[PET-MAD-S 1.6 (machine-learned potential)] LiAg3Cl4(100) surface (C2/m, monoclinic), film 6.4 angstroms in thickness: surface energy = 0.38 J m⁻²
[PBEsol] tetragonal WSi2(110) surface, film 11.3 angstroms in thickness: surface energy = 2.55 J m⁻²
[PBE] InAuCuSb (P3m1, trigonal): formation energy = -0.12 eV per atom
[HSE03] CoCrS2Br2 (Pmm2, orthorhombic): magnetic moment = 0.50 Bohr magnetons per atom
[PBE] MnP-type NiSi, Sn incorporated on the Si sublattice (Sn_Si), 1-in-16 replacement: substitutional energy = 1.29 eV
[PBE] YAlO3(11-20) surface (R-3c, rhombohedral), film 10.6 angstroms in thickness: electron affinity (EA) = 2.46 eV
[PBE] cubic perovskite CsCdF3 (Pm-3m): bulk elastic modulus = 54 GPa; vs observed: bulk modulus 63.31 GPa (perovskite (cubic), 298 K, adiabatic, ultrasonic pulse)
[r²SCAN] zinc-blende SnC (F-43m), (110) surface, 3.6 Å film, hydrogen-capped: valence band maximum below the vacuum level = 5.13 eV
[MACE-MPA-0 (machine-learned potential)] VCrPt4 (C2/m) (remark: not the ground state): G_VRH = 99.07 GPa, VRH Young's modulus = 258.8 GPa
[PBE] Nb2Mo3(100) surface (C2/m, monoclinic), film 19.6 angstroms in thickness: E_vac − EF = 3.99 eV
[PBEsol] Ti5Si3 (P63/mcm), Ge substituting for Si, 16.7% Ge: lattice parameter along the a axis = 7.419 Å, c-axis lattice parameter = 5.087 Å, average distance from the impurity site to the 11 nearest atoms = 2.718 Å, atomic volume change ΔΩ/Ω0 = 0.691 %
[HSE06] Sn4S5Se3 (R3m, rhombohedral): computed largest Eg near the Fermi energy = 1.437 eV, computed occupied-unoccupied gap = 1.437 eV; vs observed: SnS1.25Se0.75 (alloy, P-3m1): optical gap 1.71 eV (300 K, piezoreflectance)
[LDA] Y4P2SeS2 (P-42m, tetragonal) (remark: doubtful: it includes the strain energy of another functional's geometry): energy relative to the composition-weighted average of Y4P2Se3 and Y4P2S3 in their P-43m forms = -4.742 meV/atom
[r²SCAN] SrCa2AsBr3 (P4/mmm, tetragonal): transverse sound velocity vt of the polycrystalline aggregate = 2.549 km s⁻¹, θD from the mean sound velocity = 265.7 K
[Stillinger-Weber (force field)] Zn4S3Se (P3m1, trigonal): atomic volume = 20.6 Å^3/atom
[GFN1-xTB (tight binding)] SnGe7 (P-43m): G_VRH = 29.95 GPa, VRH Young's modulus = 78.56 GPa, alloy formation energy referenced to the Fd-3m phases of tin and germanium = -81.45 meV/atom, ν (Hill average) = 0.312, Vickers hardness (empirical model) = 4.522 GPa, polycrystalline longitudinal sound velocity = 4.600 km s⁻¹
[r2SCAN+D3(BJ)] Zr2SiGe(100) surface (Pmn2_1, orthorhombic), film 7.6 angstroms in thickness: E_vac − EF = 3.54 eV
[GFN1-xTB (tight binding)] MoNbS2Se2 (P-6m2), Bi substituting for Se, 1 in 8: density of electronic states g(E) within roughly 0.4 eV on either side of the Fermi level = 0.572 states/eV per atom
[PBE] Sn2Pt2S3Se5, free-standing 2D crystal (remark: doubtful): electron affinity (EA) = 4.48 eV
[PET-OMat-S (machine-learned potential)] In2GaAlSe3S3 (P1, triclinic): atomic volume = 22.4 Å^3/atom
[r2SCAN+rVV10] PtNiSi2(110) surface (P4mm, tetragonal), film 9.2 angstroms in thickness (remark: doubtful: it includes the strain energy of another functional's geometry): surface energy = 1.04 J m⁻²
[r²SCAN] Hf5ZrN6 (P31m), neutral Hf vacancy (site 2 of 2), 36-atom cell, from the pure elements (remark: doubtful: it includes the strain energy of another functional's geometry): formation energy E_f = 3.70 eV
[PBEsol] LiZnN (F-43m, cubic): lattice parameter along the a axis = 4.859 Å, volumetric mass density = 4.997 g/cm^3, mean nearest-neighbour distance = 2.104 Å, minimum interatomic distance = 2.104 Å; vs observed: a = 4.88 Å (antifluorite type), density 4.61 g/cm³ (antifluorite type)
[RPBE] Sc2TaNbO8(001) surface (Immm, orthorhombic), film 6.8 angstroms in thickness: electron affinity (EA) = 3.73 eV
[PBE] InScS3 (P6_3/mmc, hexagonal): lattice parameter along the a axis = 4.163 Å, c-axis lattice parameter = 15.74 Å
[GFN1-xTB (tight binding)] GaNb4Se8 (F-43m, cubic): density of electronic states g(E) within roughly 0.4 eV on either side of the Fermi level = 0.954 states/eV per atom
[r²SCAN] LaAlO3 (Cmcm, orthorhombic), Ge incorporated on the Al sublattice (Ge_Al) (site 2 of 2), 1-in-6 replacement: computed largest Eg near the Fermi energy = 2.351 eV, computed occupied-unoccupied gap = 1.120 eV; vs observed: undoped LaAlO3 (R-3c): band gap 5.6 eV (single crystal, optical measurement)
[LDA] TiVS4 (P-3m1), Al substituting for V, under -2.4% of biaxial strain in the (0001) plane, 1 in 4: density of electronic states g(E) within roughly 0.4 eV on either side of the Fermi level = 0.411 states/eV per atom, largest on-site spin moment = 0.000 μB
[PBEsol] MgZnO2 (P4/mmm, tetragonal), Li incorporated on the Zn sublattice (Li_Zn), -1.5% (001) epitaxial strain, dopant fraction 1/8: substitutional energy = -0.44 eV
[PBE+D3(BJ)] 2H-WSSe, free-standing 2D crystal, 3L: cleaving energy = 0.66 J m⁻²
[optB86b-vdW] Sn4Si4C5Ge3 (Pm, monoclinic): density of electronic states g(E) within roughly 0.4 eV on either side of the Fermi level = 0.143 states/eV per atom
[PBE] GaAlN2 (Cm), neutral Cu interstitial, 36-atom cell: largest displacement of a host atom = 0.170 Å